DFT results

crystal; symmetry; case; lab value; functional; remark; result
monoclinic Rb2BiSbO4; C2; -; -; r2SCAN+SOC; -; calculated energy gap 2.2 eV
tetragonal MgBeGe2P4; I-4; -1% (110) biaxial strain; -; HSE06; -; cell volume per atom 19 Å3/atom
tetragonal FeCu5Pt2; I4/mmm; -; -; rev-vdW-DF2; not the ground state; "DOS within ~0.4 eV of E_F 0.581 states/eV per atom; spin polarization around the Fermi energy -47.98 %; max. atomic spin moment m_s 2.929 Bohr magnetons"
monoclinic WV2C3; Cm; -; -; r2SCAN; doubtful; "λ 1.282; electronic mean free path at T = 300 K 1.212 nm"
monoclinic silicon(IV) oxide (SiO2); Cc; +1.6% (010) biaxial strain; unstrained SiO2 (Cc): volume 14.74 Å³/atom (diffraction); r2SCAN+D4; -; cell volume per atom 15 Å3/atom
tetragonal Ge5C3; I-42m; -; -; PBEsol; -; cell volume per atom 14 Å3/atom
monoclinic Cu2ZnSnSeTe3; Cm; +3% biaxial strain parallel to (001), zero out-of-plane strain; -; HSE06; doubtful; calculated energy gap 0.5 eV
RbCdPBr3Cl3; P1; -; -; PBEsol; -; Debye temperature derived from elastic moduli 88.30 K